Crystal  Symmetry  System  Theory  Remark  Result  experimental value
tetragonal Cs<sub>2</sub>RuO<sub>2</sub>Cl<sub>4</sub>  I4/mmm  -  SevenNet-0 (machine-learned potential)  without LO-TO splitting  highest-frequency Γ mode without LO–TO splitting 829 1/cm  -
cubic La<sub>3</sub>SmN<sub>4</sub>  Pm-3m  -  r²SCAN+SOC  -  net magnetization 0.63 μB per atom  -
tetragonal Ir<sub>2</sub>PtNiAl<sub>4</sub>  P4mm  Co<sub>Ir</sub> defect (8-fold site), on 1 of 8 sublattice sites  r²SCAN+rVV10  -  substitution energy E<sub>sub</sub> 1.03 eV  -
tetragonal UPS  P4/nmm  neutral Vac<sub>P</sub> defect, 24-atom supercell  HSE12  -  largest atomic spin magnetic moment 2.352 μ_B  -
orthorhombic IrNi<sub>6</sub>Cu<sub>5</sub>  Immm  -  r²SCAN  -  calculated energy gap 0.00 eV  -
Fe3S4  C2/m  -  sX-LDA  -  net magnetization 2.00 μB per atom  Fe3S4 (Fd-3m): net moment = 0.534 μB/atom (at 5 K, from the saturation magnetisation, on a powder of microcrystals)
2H-CuAlO2  P63/mmc  (10-10) surface, 7.4 Å film  N12-SX  -  electron affinity χ 2.35 eV  -
tetragonal Sc<sub>5</sub>Zn<sub>4</sub>Al (101) surface  P4/mmm  film 9.7 angstroms in thickness  HSE06  doubtful: it includes the strain energy of another functional's geometry  E<sub>surf</sub> 1.58 J/m^2  -
Ta3W  P4/mmm  -  r²SCAN  -  N(E) within ~0.4 eV of E<sub>F</sub> 1.046 states/eV per atom  -
orthorhombic TiTaNbMo<sub>6</sub> (010) surface  Fmm2  film 13.3 angstroms in thickness  SevenNet-0 (machine-learned potential)  -  E<sub>surf</sub> 2.66 J/m^2  -
Ba3Sn2  P43212  (100) surface, 9.8 Å film  GGA-PBEsol  -  E<sub>vac</sub> − E<sub>F</sub> 2.71 eV  -
HfPtS4  C2/m  sheet, 2 layers  LDA  -  IP 5.89 eV  -
Hf<sub>2</sub>SnS<sub>5</sub>Se  -  two-dimensional crystal  HSEsol  -  calculated largest spacing between adjacent energy levels near the Fermi level 1.570 eV; calculated occupied-unoccupied gap 1.570 eV  -
rhombohedral Y<sub>2</sub>NiZnO<sub>6</sub>  R-3  -  r²SCAN+rVV10  -  average volume per atom 10.6 Å^3/atom  -
hexagonal ordered Hf<sub>0.25</sub>Zr<sub>0.75</sub>N  P-6m2  Pb<sub>Hf</sub> defect, on 1 of 4 sublattice sites  GGA-PBEsol  -  N(E) within ~0.4 eV of E<sub>F</sub> 0.272 states/eV per atom  -
orthorhombic La<sub>2</sub>CoPtGe<sub>4</sub> (010) surface  Amm2  film 6.4 angstroms in thickness  SevenNet-0 (machine-learned potential)  -  E<sub>surf</sub> 0.93 J/m^2  -
tetragonal Fr<sub>5</sub>HF<sub>4</sub> (110) surface  I4/m  film 13.7 angstroms in thickness  HSE06  -  IP 3.69 eV  -
tetragonal CaPtIn<sub>5</sub>  P4/mmm  Fe<sub>Pt</sub> defect, on 1 of 4 sublattice sites  r²SCAN  -  N(E) within ~0.4 eV of E<sub>F</sub> 0.355 states/eV per atom; spin polarisation of the electronic states near the Fermi level -7.21 %; total magnetization of the cell 2.257 μ_B; largest atomic spin magnetic moment 2.604 μ_B  -
triclinic Ba<sub>3</sub>Ag<sub>8</sub>Ga<sub>3</sub>  P-1  -  r²SCAN  -  N(E) within ~0.4 eV of E<sub>F</sub> 0.475 states/eV per atom  -
tetragonal ordered AlP<sub>0.4</sub>Sb<sub>0.6</sub>  I-4m2  -  SevenNet-l3i5 (machine-learned potential)  -  B<sub>0</sub> 60 GPa  -
trigonal Ba<sub>2</sub>Zn<sub>2</sub>O<sub>2</sub>SeTe  P3m1  N<sub>Se</sub> defect, on 1 of 4 sublattice sites  PET-OMat-S (machine-learned potential)  -  substitution energy E<sub>sub</sub> 3.01 eV  -
rhombohedral ZnCu<sub>4</sub>NiSe<sub>8</sub>  R3m  -  PBEsol+DMFT  -  largest local d moment surviving at long times in the paramagnet 0.156 μ_B; maximum short-time (τ = 0) d-shell moment 1.117 μ_B; effective mass enhancement 1.085  -
hexagonal NaAuS  P6<sub>3</sub>/mmc  neutral Vac<sub>S</sub> defect, 24-atom supercell  GGA-PBEsol  -  calculated occupied-unoccupied gap 0.000 eV  -
orthorhombic VGaO<sub>3</sub>  Cmcm  -  MACE-MPA-0 (machine-learned potential)  not the ground state  G<sub>VRH</sub> 49.72 GPa; Young's modulus (Voigt–Reuss–Hill average) 135.0 GPa; Poisson's ratio (Hill) 0.358; longitudinal acoustic velocity (polycrystalline average) 6.500 km s⁻¹; transverse sound velocity v<sub>t</sub> of the polycrystalline aggregate 3.058 km s⁻¹; elastic Debye temperature θ<sub>D</sub> 467.4 K  -
Y2LuScO6  P-6m2  Cl substituting for O (next to 3 Lu), 1 in 18  r²SCAN  -  lattice parameter a 3.704 Å; unit cell dimension c 12.21 Å; mean distance between the dopant and its 3 nearest neighbours 2.410 Å; atomic volume change ΔΩ/Ω<sub>0</sub> 3.154 %  -
Sc4GaC2Bi  P-6m2  (11-20) surface, 6.7 Å film  r²SCAN  -  mean nearest-neighbor separation 2.303 Å; height difference between the highest and lowest nuclei in the film 6.056 Å; smallest interatomic separation 2.110 Å  -
orthorhombic WAlO<sub>4</sub>  Cmmm  Si<sub>O</sub> defect (next to 1 Al and 2 W), 12.5% Si substitution  r²SCAN+SOC  doubtful: the average over energy may be far from the value at the Fermi level itself, and can even change the other way  N(E) within ~0.4 eV of E<sub>F</sub> 0.231 states/eV per atom  -
stannite Cu2ZnGeS4  I-42m  -  TPSS  -  calculated largest spacing between adjacent energy levels near the Fermi level 0.601 eV; calculated occupied-unoccupied gap 0.601 eV  band gap = 2.25 eV (stannite, 300 K, direct)
tetragonal FePt<sub>2</sub>Ni (100) surface  I-4m2  film 9.3 angstroms in thickness  r²SCAN  -  E<sub>surf</sub> 2.22 J/m^2  -
A15 niobium-three-tin  -  -  LAK  -  average volume per atom 19.5 Å^3/atom  volume = 18.49 Å³/atom (diffraction)
rhombohedral Pt<sub>3</sub>Cu<sub>4</sub>Al  R3m  -  GGA-PBEsol  -  N(E) within ~0.4 eV of E<sub>F</sub> 0.562 states/eV per atom  -
cubic HfCo<sub>4</sub>Ag  F-43m  neutral N<sub>i</sub> defect, 24-atom cell, chemical potentials of the pure elements  GGA-PBEsol  -  formation enthalpy 0.38 eV  -